Rh2Si (Pnma), Al substituting for Si, 1 in 8 by GGA-PBEsol → substitutional energy 0.3 eV
rhombohedral BaSrPbV2O8 (R3m, No. 160) by DD-r2SCANH → calculated E_gap 5.9 eV
orthorhombic Cu2GeSeTe2 (Imm2, No. 44), (100) surface, d_slab = 4.2 Å by r²SCAN → calculated E_gap 0.8 eV
hexagonal MgScNi (P-62m, No. 189) by MACE-MPA-0 (machine-learned potential) → minimum optical phonon frequency ω_min at the Γ point (imaginary modes negative) 98.22 1/cm
NiSi2 (Fm-3m), Zr substituting for Ni, 1 in 8 by HSE → substitutional energy 2.9 eV
monoclinic Cs2CaCd2Te4 (C2/m, No. 12), neutral Cd self-interstitial (Cd_i), 36-atom supercell, referenced to the pure elements by BEEF-vdW (remark: doubtful: it includes the strain energy of another functional's geometry) → energy of formation 1.4 eV
In4N2PAs (P3m1) by DFT-LDA → density of states N(E) averaged over approximately EF ± 0.4 eV 0.108 states/eV per atom
orthorhombic GeS2 (Fdd2, No. 43), Sn at the S position (SnS) (site 1 of 3), substitution level 1/24 by GGA-PBEsol (remark: doubtful: it relaxed to a cell whose proportions differ from the given one's by over 8%) → substitutional energy 1.1 eV
TiNb2B2 (P4/mbm), (101) surface, 11.5 Å film by r²SCAN → mean nearest-neighbour distance 2.164 Å, slab thickness d between the centres of the outermost atoms 10.78 Å, smallest interatomic separation 1.769 Å
TaVMoC2 (R3m), neutral V-on-Mo antisite, 35-atom cell by HSE → density of states N(E) averaged over approximately EF ± 0.4 eV 0.474 states/eV per atom
orthorhombic In2Al3As3Sb2 (Imm2, No. 44), Te at the Sb position (TeSb) (next to 4 Al), substitution level 1/10 by AM05 (remark: doubtful: it includes the strain energy of another functional's geometry) → substitutional energy 0.1 eV
β-InSe (P63/mmc, No. 194), B at the Se position (BSe), substitution level 1/16 by r2SCAN0 → calculated widest band gap in the vicinity of the Fermi level 0.732 eV, calculated HOMO-LUMO energy gap ΔEHL 0.000 eV, net spin magnetisation per cell 1 μ_B, maximum local spin moment 0.257 μ_B [measured: undoped InSe (P63/mmc): band gap 1.27 eV (300 K, optical absorption)]
MoSi2-type Ti2Pd, Sc at the Ti position (ScTi), substitution level 1/18 by SCAN+rVV10 (remark: doubtful: it includes the strain energy of another functional's geometry) → substitutional energy 0.2 eV
tetragonal CuZnCr4S8 (I-4m2, No. 119), neutral S vacancy (VS) (next to 3 Cr and 1 Cu), cell size N_atoms = 28 by GGA-PBEsol → density of states N(E) averaged over approximately EF ± 0.4 eV 0.267 states/eV per atom, spin polarisation near the Fermi level 83.13 %, net spin magnetisation per cell 23.96 μ_B, maximum local spin moment 2.841 μ_B
VGe2O6 (C2/c), (001) surface, 5.2 Å film by GGA-PBEsol → maximum local spin moment 0.000 μ_B
cubic Sc2ZnGa (Fm-3m, No. 225), (110) surface, d_slab = 4.7 Å by HSE → calculated E_gap 0.0 eV
monoclinic ZrS3 (P21/m, No. 11), 2D sheet, 1 layer thick by r2SCAN+D3(BJ)-ATM → electron affinity χ 4.8 eV
monoclinic Cs3Bi3S3TeSe2 (Cm, No. 8) by MACE-MPA-0 (machine-learned potential) → shear modulus (VRH average) 15.81 GPa, VRH-averaged elastic modulus E 40.47 GPa, maximum zone-centre vibrational frequency of the computational cell 214.3 1/cm, energy of mixing ΔE_mix (reference states: CsBiSTe and CsBiSSe, both in space group R3m) 6.197 meV/atom, Poisson's ratio (Hill) 0.280, polycrystalline longitudinal sound velocity 3.030 km/s
hexagonal TiMo2TaS8 (P-6m2, No. 187), neutral antisite S on the Mo sublattice (SMo), cell size N_atoms = 36 by r2SCAN+rVV10 (remark: doubtful) → density of states N(E) averaged over approximately EF ± 0.4 eV 0.355 states/eV per atom
Y3Pd3Ag2 (P63/mcm) by GGA-PBEsol → a-axis lattice constant 8.302 Å, lattice parameter c 5.545 Å, ρ_calc 8.045 g/cc, mean nearest-neighbour distance 2.787 Å, smallest interatomic separation 2.772 Å
HfS2Br2, sheet by HSE → electron affinity χ 4.0 eV
tetragonal Sr2ScO3F (P4/nmm, No. 129), neutral Sr vacancy (VSr) (22-fold site), 28-atom supercell, referenced to the pure elements by GGA-PBEsol → energy of formation 8.9 eV
tetragonal RhCo4Ga5 (P4/mmm, No. 123), (110) surface, d_slab = 4.1 Å by PBEsol+SOC → density of states N(E) averaged over approximately EF ± 0.2 eV 1.389 states/eV per atom, maximum local spin moment 0.845 μ_B, largest magnitude of the atomic orbital moment μL 0.050 μ_B
hexagonal Ti4InSbN2 (P-6m2, No. 187), neutral antisite In on the Sb sublattice (InSb), cell size N_atoms = 32 by r²SCAN → density of states N(E) averaged over approximately EF ± 0.4 eV 0.594 states/eV per atom